Simulation summary

r2SCAN gives PdSeO4 (C2/c, monoclinic) an effective mass of electrons of 3.36 m0.
r2SCAN predicts that the (12-1) surface of Sc7In8TiSe16 (C2/m) has a γ_surf of 0.35 J m-2.
r2SCAN predicts that the (121) face of V3Ta2Si3 (Ibam, orthorhombic) has a WF of 4.47 eV.
r²SCAN+rVV10 predicts that the (100) face of Li2SiO3 (Cmc21, orthorhombic) has a semilocal electron affinity χ = E_vac − EC of 0.15 eV and an ionization potential (semilocal DFT) of 6.19 eV.
r2SCAN gives FeCoSi (P-3m1) an atomic volume of 10.7 Å³ per atom.
r²SCAN+rVV10 predicts that AgSb3 (R-3m, rhombohedral) has an average energy of a set of vacancies of 0.67 eV.
r2SCAN predicts that Ru2Ba3LiO9 (Cmcm, orthorhombic) has an atomic volume of 13.7 Å³ per atom. In experiments on Ru2Ba3LiO9 (P63/mmc), the volume is 13.65 Å³/atom (293 K, diffraction).
r²SCAN+rVV10 predicts that the (101) surface of Zr2Sn (I4/mcm) has a γ_surf of 1.77 J m-2.